Within TM, BaCrS2 in P4/nmm (+1.5% biaxial strain in the (001) plane) is found to have a magnetic moment of 1.0 μB/atom. Within GGA-PBEsol, Ni2CuSn4 in R-3m (on the lattice of Ni2AuSn4) is found to have a density of states within about 0.2 eV of the Fermi energy of 0.400 states/eV per atom. Within SevenNet-l3i5 (machine-learned potential), hexagonal UCo₆Ge₆ in P6/mmm, No. 191 is found to have a formation energy from the elements of -0.3 eV per atom. tetragonal Ga₅H₉ in I4mm, No. 107 (external pressure of 0.5 GPa) was studied in PET-MAD-S 1.6+D3(BJ) (machine-learned potential), where its cell volume per atom equals 16 Å³/atom. Within N12, orthorhombic Ba₂IrPtIn₄ in Amm2, No. 38 (remark: doubtful: it includes the strain energy of another functional's geometry) is found to have a formation energy from the elements of -0.5 eV per atom. rhombohedral BaZrO₃ (barium zirconate) in R3̄, No. 148 was studied in r²SCAN, where its calculated density equals 5.603 g/cm3, its mean nearest-neighbour (NN) spacing equals 2.180 Å, its a equals 5.771 Å, its lattice constant c equals 17.05 Å and its ⟨dNN⟩ (Ba site, 6-fold coordination) equals 2.711 Å. In experiments on BaZrO3 (cubic perovskite, Pm-3m), the density is 6.24 g/cm³. Within GGA-PBEsol, tetragonal AgReO₄ (silver perrhenate) in I4₁cd, No. 110 is found to have a static dielectric constant ε0 of 8. Within HSE, orthorhombic LuGe₃ in Cmcm, No. 63 is found to have a density of states within about 0.2 eV of the Fermi energy of 0.264 states/eV per atom. Within r²SCAN, CePt2Al2 in P4/nmm is found to have a spin polarization near the Fermi level of 39.20 % and a max. atomic spin moment ms of 0.852 μB. Within r²SCAN, tetragonal Co₂MnGa in P4/mmm, No. 123 (P4/mmm chemical order, 33% hetero-pairs) is found to have a calculated density of 8.588 g/cm3 and a mean nearest-neighbour (NN) spacing of 2.476 Å. Within MACE-MPA-0 (machine-learned potential), Ca3ZnO in Pm-3m (-2% biaxial strain in the (110) plane) is found to have a cell volume per atom of 22 Å³/atom. TaNbW6 in P4/mmm (+2% biaxial strain in the (001) plane) was studied in PBEsol+DMFT, where its maximum PM-phase persistent d-shell moment equals 0.077 μB, its highest instantaneous on-site magnetic moment of the d electrons equals 1.695 μB and its ratio of the quasiparticle effective mass to the band mass equals 1.008. cubic Ni₇Mg in Fm3̄m, No. 225 (+0.5% (001) biaxial strain) was studied in PBEsol+DMFT, where its calculated band gap equals 0.0 eV. Within HISS, orthorhombic CI₂Se₄ in Pna2₁, No. 33 (external pressure of 6 GPa) is found to have a calculated Eg^dir of 2.297 eV. Within GGA-PBEsol, cubic AuGa₂ in Fm3̄m, No. 225 (remark: without LO-TO splitting) is found to have a maximum zone-center phonon frequency (no LO-TO splitting) of 150 cm^-1. Within TPSS, monoclinic HfTa₄C₃N in Cm, No. 8 is found to have a density of states within about 0.2 eV of the Fermi energy of 0.429 states/eV per atom. Ti3C2 in P-3m1 was studied in GGA-PBEsol, where its elastic constant C33 equals 254.9 GPa, its elastic constant C44 equals 44.37 GPa, its Hill-averaged Poisson ratio equals 0.296, its vL (polycrystal) equals 7.585 km s⁻¹, its polycrystalline transverse sound velocity equals 4.084 km s⁻¹ and its Debye temperature derived from elastic moduli equals 596.8 K. orthorhombic Pd₃Cu₃Sn₂ in Pmmm, No. 47 was studied in HSE, where its density of states within about 0.2 eV of the Fermi energy equals 0.340 states/eV per atom. Within r2SCAN+rVV10, beta-Mn2V2O7 in C2/m (-2.4% biaxial strain in the (001) plane, other dimensions held) is found to have a max. atomic spin moment ms of 4.009 μB. As measured, unstrained Mn2V2O7 (alpha, triclinic, P-1) has an ordered moment of 5.19 μB (single crystal, for Mn, 4 K, single-crystal neutron diffraction refinement). orthorhombic CaInSn₄ in Immm, No. 71 was studied in LDA, where its density of states within about 0.2 eV of the Fermi energy equals 0.472 states/eV per atom. Within LDA, AgCdAsS4 in I-4 is found to have a hole effective mass mh* harmonically averaged over directions of 0.879 m_e. Within PET-OMat-S (machine-learned potential), trigonal W₃Si₅C₈ in P3m1, No. 156 is found to have an elastic constant C44 of 75.36 GPa, a Hill-averaged Poisson ratio of 0.301, a vL (polycrystal) of 6.982 km s⁻¹, a polycrystalline transverse sound velocity of 3.724 km s⁻¹ and a Debye temperature derived from elastic moduli of 549.9 K. Within r2SCAN+rVV10, A15 Nb₃Pt in Pm3̄n, No. 223 is found to have a cell volume per atom of 17 Å³/atom. Experimentally, it has a volume of 16.96 Å³/atom (diffraction). Within LDA, Fe3Ge in Pm-3m (-1% uniaxial strain along [001]) is found to have a density of states within about 0.2 eV of the Fermi energy of 1.168 states/eV per atom, a ⟨vF⟩ of 1.848 10⁵ m/s, a spin polarization near the Fermi level of -41.82 %, a max. atomic spin moment ms of 1.893 μB, a magneto-crystalline anisotropy energy per atom (positive values indicate an easy axis) of -0.018 meV per atom and a magnetocrystalline anisotropy constant K (K > 0 for an easy axis) of -0.259 MJ/m³. When unstrained Fe3Ge (Pm-3m) is measured, the ordered moment is 2.2 μB (for Fe, by magnetisation measurements).